Simulation summary

Al2 Ga3 In1 P6 (P3m1, #156)
functional: DFT-PBEsol
remark: doubtful
εs: 12.0

Gd1 Ni3 Si2 (Imma, #74)
functional: PBE+U
largest local magnetic moment (spin contribution): 6.950 μB

ordered Zn₀.₅Hg₀.₅S (P4̄m2, #115)
functional: HSE06@PBE
calculated direct band gap: 1.582 eV

Cd1 Co1 O3 (Pm3̄m, #221)
functional: LDA+U
remark: doubtful
total magnetic moment per atom: 0.51 μ_B/atom

Nb3WO8 (C2/m), -1.5% uniaxial strain along [010]
functional: DFT-PBEsol
atomic volume: 11.4 Å^3/atom

ordered Sn₀.₅Si₀.₅O₂ (Cmmm, #65), ε_biax = +0.5% in the (010) plane
functional: DFT-PBEsol
remark: without LO-TO splitting
highest Γ-point phonon frequency: 816 cm-1

ilmenite-type zinc metastannate (R3̄, #148), (0001) in-plane biaxial strain of +3%, no out-of-plane cell relaxation
functional: PET-OMat-S (machine-learned potential)
strain-induced change in total energy: 24.17 meV per atom
average of the two in-plane principal stresses (tension taken as positive): 10.10 GPa

rhombohedral bismuth
functional: PW91
atomic volume: 36.9 Å^3/atom
lab value: volume = 34.99 Å³/atom (4 K, diffraction)

W2CO (P-6m2)
functional: DFT-PBEsol
DOS near EF (about ±0.2 eV): 0.496 states/eV per atom
average Fermi velocity: 5.529 10⁵ m/s

TaNbP2 (Imm2)
functional: PET-OMat-S+D3(BJ) (machine-learned potential)
ΔHf: -1.04 eV/atom

CuAu-ordered Al₀.₅Ga₀.₅As (P4̄m2, #115), ε_biax = +1.5% in the (110) plane
functional: DFT-PBE
a: 4.065 Å
c lattice constant: 5.822 Å
crystallographic density Dx: 4.258 g/cc
average distance from each atom to its closest neighbor: 2.497 Å
shortest bond length from Ga to its first coordination sphere: 2.505 Å
maximum distance from Ga to its first-shell neighbors: 2.505 Å

Mn1 Ni1 O4 Tl1 (Imma, #74)
functional: DFT-r2SCAN
total magnetic moment per atom: 0.27 μ_B/atom